Calculated properties

At the mBJ level, YNbO₄ (yttrium orthoniobate) in P4̄m2, No. 115 (at 12 GPa) shows a calculated E_g of 2.64 eV. Measurements on YNbO4 (C2/c) at ambient pressure find an optical gap of 4.1 eV (absorbance spectrum).

At the HSE06 hybrid DFT level, TiSiO₄ (titanium orthosilicate) in Cmmm, No. 65 (+1.6% uniaxial strain along [100]) shows a calculated E_g of 2.66 eV.

At the GW (G0W0 from PBE) level, ScAl₃O₆ in P3̄m1, No. 164 shows a calculated E_g of 6.25 eV.

According to DFT-LDA, PtAuSi2 in P21/m has a calculated E_g of 0.00 eV.

According to GW (G0W0 from PBE), ordered In₀.₅Ga₀.₅S₀.₅Se₀.₅ in P3̄m1, No. 164 has a calculated E_g of 1.42 eV.

At the PBE+D3(BJ) level, RePt₃S₆Se₂ in P2/m, No. 10 shows a calculated E_g of 0.00 eV.

According to GGA-PBEsol, NiAs-type chromium(II) telluride in P6₃/mmc, No. 194 (-1% biaxial strain in the (0001) plane) has a calculated E_g of 0.00 eV. When unstrained CrTe (B8_1 (NiAs type), P63/mmc) is measured, the band gap is 0 eV (metallic, no gap).

At the GGA-PBEsol level, a sheet of CuSnO2 (+2% uniaxial strain along a shortest lattice vector, other dimensions held) shows a calculated E_g of 0.00 eV.

At the HSE06@PBE level, Cs₄As₃Cl₃ in Cm, No. 8 (-1% biaxial strain in the (001) plane) shows a calculated E_g of 1.04 eV.

According to GGA-PBEsol, ordered In₀.₅Ga₀.₅TlSe₂ in P2/m, No. 10 (+1.5% biaxial strain in the (001) plane) has a calculated E_g of 0.00 eV.

At the PBE+D4 level, InBP₂ in R3m, No. 160 shows a calculated E_g of 0.00 eV.

At the HSE06 hybrid DFT level, ordered Hf₀.₂₅Zr₀.₅Ti₀.₂₅Se₂ in I4̄2m, No. 121 (remark: doubtful: the step to a band edge, which was taken from another method's bands, may not hold here) shows a calculated E_g of 0.97 eV.

At the HSE06@PBE level, Ga3AlO6 in Cm (+0.8% biaxial strain in the (001) plane) shows a calculated E_g of 4.44 eV. Experimentally, Al0.5Ga1.5O3 (alloy, monoclinic beta, C2/m) has a band gap of 5.15 eV (film, XPS energy loss onset).

According to GW (G0W0 from PBE), rock-salt NaF in Fm-3m has a calculated E_g of 10.34 eV. As measured, it has a band gap of 11.5 eV (approximate value).

At the HSE06 hybrid DFT level, MgSc2C2 in P-6m2 shows a calculated E_g of 0.67 eV.

At the GW (G0W0 from PBE) level, CuAu-ordered Ga₀.₅Al₀.₅N in P4̄m2, No. 115 (+1% biaxial strain in the (001) plane) shows a calculated E_g of 4.04 eV.